Calculations on a Ga_Zn center (site 1 of 3) in Cu6Zn3Sn3S8Se4 in Cm (1 in 6) with DFT-HSE06 yield a calculated largest spacing between adjacent energy levels near the Fermi level of 0.703 eV and a calculated gap between the highest occupied and lowest unoccupied levels of 0.000 eV.
With DFT-HSE06, we obtain for a Bi_As center in CaGa2As2 in P63/mmc (25% Bi) (remark: doubtful: the k-mesh, or the interpolation on it, may be too coarse) a calculated largest spacing between adjacent energy levels near the Fermi level of 0.208 eV and a calculated gap between the highest occupied and lowest unoccupied levels of 0.208 eV.
Calculations on a Pb_Zn center in kesterite Cu2ZnSnS4 (1 in 4) with DD-RSH-CAM yield a calculated largest spacing between adjacent energy levels near the Fermi level of 0.944 eV and a calculated gap between the highest occupied and lowest unoccupied levels of 0.944 eV.
Calculations on a Sr_K center in RbKHgTe in F-43m (1 in 8) with r2SCAN+D3(BJ) yield a calculated largest spacing between adjacent energy levels near the Fermi level of 2.127 eV and a calculated gap between the highest occupied and lowest unoccupied levels of 0.000 eV.
With DD-PBE0, we obtain for AgH3NBr in P21/m a calculated largest spacing between adjacent energy levels near the Fermi level of 4.642 eV and a calculated gap between the highest occupied and lowest unoccupied levels of 4.642 eV.
Experimentally, BaMgBiF (P4/nmm) has a band gap of 0.9 eV (LaOAgS-type (1111) tetragonal, powder, diffuse reflectance). Calculations on BaMgBiF in P4/nmm with r2SCAN+rVV10 yield a calculated largest spacing between adjacent energy levels near the Fermi level of 1.339 eV and a calculated gap between the highest occupied and lowest unoccupied levels of 1.339 eV.
Calculations on a Ga_Hg center (site 1 of 3) in Cd3Hg3S5Se in P1 (1 in 9) with r2SCAN-L yield a calculated largest spacing between adjacent energy levels near the Fermi level of 0.413 eV and a calculated gap between the highest occupied and lowest unoccupied levels of 0.000 eV.
With DFT-HSE06, we obtain for O substituting for N (site 3 of 4) in Sc3InN4 in Cmmm (1 in 16) a calculated largest spacing between adjacent energy levels near the Fermi level of 1.773 eV and a calculated gap between the highest occupied and lowest unoccupied levels of 0.000 eV.
Calculations on MoCoGa in F-43m with TPSSh yield a calculated largest spacing between adjacent energy levels near the Fermi level of 0.308 eV and a calculated gap between the highest occupied and lowest unoccupied levels of 0.308 eV.
As measured, undoped CaMoO4 (I41/a) has a band gap of 3.87 eV (powder, optical band gap). Calculations on Sr substituting for Ca in scheelite-type CaMoO4 in I41/a (10% Sr) with DD-PBE0 yield a calculated largest spacing between adjacent energy levels near the Fermi level of 6.096 eV and a calculated gap between the highest occupied and lowest unoccupied levels of 6.096 eV.
Calculations on InGaAl2P4 in R3m with DFT-r2SCAN yield a calculated largest spacing between adjacent energy levels near the Fermi level of 1.532 eV and a calculated gap between the highest occupied and lowest unoccupied levels of 1.532 eV.
With DFT-HSE06, we obtain for YScTi2O7 in C2 a calculated largest spacing between adjacent energy levels near the Fermi level of 5.485 eV and a calculated gap between the highest occupied and lowest unoccupied levels of 5.485 eV.
Calculations on Cd substituting for In (site 5 of 6) in In6Al2P5Sb3 in Pm (1 in 12) with DFT-HSE06 yield a calculated largest spacing between adjacent energy levels near the Fermi level of 0.341 eV and a calculated gap between the highest occupied and lowest unoccupied levels of 0.000 eV.
When GeSb4Te7 (amorphous) is measured, the optical gap is 0.5 eV (film, optical transmission). With HSEsol, we obtain for Zn substituting for Ge in hexagonal GeSb4Te7 in P-3m1 (1 in 4) a calculated largest spacing between adjacent energy levels near the Fermi level of 0.412 eV and a calculated gap between the highest occupied and lowest unoccupied levels of 0.412 eV.
With optB88-vdW, we obtain for a Ge_P center in PNF2 in Cmc21 (1 in 8) a calculated largest spacing between adjacent energy levels near the Fermi level of 5.024 eV and a calculated gap between the highest occupied and lowest unoccupied levels of 0.096 eV.
Measurements on undoped CdAs2 (I4122) find a band gap of 1.0 eV (approximate value, crystalline). Calculations on a Ru_Cd center in CdAs2 in I4122 (1 in 8) with DD-RSH-CAM yield a calculated largest spacing between adjacent energy levels near the Fermi level of 0.552 eV, a calculated gap between the highest occupied and lowest unoccupied levels of 0.552 eV, a total spin moment per cell of 2 μ_B and a maximum spin magnetic moment on a single atom of 1.653 μ_B.
With GAM, we obtain for a V_Rb⁰ center (site 2 of 3) in Rb3BiF6 in R3 (30-atom cell) a calculated largest spacing between adjacent energy levels near the Fermi level of 4.448 eV and a calculated gap between the highest occupied and lowest unoccupied levels of 0.237 eV.
Calculations on RbK2P in Fm-3m with DFT-HSE06 yield a calculated largest spacing between adjacent energy levels near the Fermi level of 1.642 eV and a calculated gap between the highest occupied and lowest unoccupied levels of 1.642 eV.
With DFT-HSE06, we obtain for a V_Cd⁰ center (site 1 of 3) in MgCd3Te4 in Pm (32-atom cell) a calculated largest spacing between adjacent energy levels near the Fermi level of 1.625 eV, a calculated gap between the highest occupied and lowest unoccupied levels of 0.000 eV and a maximum spin magnetic moment on a single atom of 0.269 μ_B.
When TlBr (Pm-3m) is measured, the band gap is 2.68 eV. Calculations on TlBr in P63/mmc with HSE06+SOC yield a calculated largest spacing between adjacent energy levels near the Fermi level of 2.572 eV and a calculated gap between the highest occupied and lowest unoccupied levels of 2.572 eV.
Calculations on a V_Ba⁰ center (6-fold site) in Ba4NiO6 in R-3c (44-atom cell) with DFT-PBEsol (remark: doubtful: the moment doesn't fit the electron count, so bands are partly filled on this k-mesh) yield a calculated largest spacing between adjacent energy levels near the Fermi level of 0.863 eV and a calculated gap between the highest occupied and lowest unoccupied levels of 0.000 eV.
With HISS, we obtain for ScInGaN3 in C2 a calculated largest spacing between adjacent energy levels near the Fermi level of 3.804 eV and a calculated gap between the highest occupied and lowest unoccupied levels of 3.804 eV.
Calculations on an As_P⁰ center in Ca2MgPAs in Cmc21 (30-atom cell) with DFT-HSE06 yield a calculated largest spacing between adjacent energy levels near the Fermi level of 2.052 eV and a calculated gap between the highest occupied and lowest unoccupied levels of 2.052 eV.
With DFT-HSE06, we obtain for MgCdHgTe3 in P-4m2 a calculated largest spacing between adjacent energy levels near the Fermi level of 1.353 eV and a calculated gap between the highest occupied and lowest unoccupied levels of 1.353 eV.